With r2SCAN+D3(BJ), we obtain for C6H2B2Cl2Se4 (P-1) (remark: doubtful) a hole mass (harmonic mean over directions) of 3.007 m_e.

Calculations on titanium trisulfide (Cmcm) with rev-vdW-DF2 yield a calculated smallest direct gap of 0.168 eV. In experiments on TiS3 (P21/m), the band gap is 1.07 eV (optical absorption).

Calculations on Ga$_2$NP (Pmn2$_1$) with DFT-r2SCAN yield a density of 4.968 g/cm³, a mean distance to the nearest neighbour of 2.061 Å, a lattice constant a of 3.496 Å, a lattice constant b of 6.159 Å, a lattice constant c of 5.725 Å and a mean distance from the Ga site to its first shell of neighbours of 2.039 Å.

Calculations on V3NbW2Ag2 (Pmm2) (at 3 GPa) with SOGGA yield a volume of 14.9 Å³ per atom.

Calculations on Pb4SnS2Se3 (R-3m) with PET-OMat-S (machine-learned potential) yield a lowest optical phonon at the zone centre (negative if imaginary) of 20.57 cm⁻¹.

Calculations on Li$_3$Tl (Fm$\bar{3}$m) with WC yield a calculated band gap of 0.00 eV.

With MACE-MPA-0 (machine-learned potential), we obtain for Fe$_9$Al$_2$In (P$\bar{3}$m1) a lowest optical phonon at the zone centre (negative if imaginary) of 90.26 cm⁻¹.

Calculations on Cu$_2$CdSiS$_2$Te$_2$ (C2) with DFT-PBEsol yield a median energy of the optical transitions of 3.733 eV and a hole mass (harmonic mean over directions) of 0.220 m_e.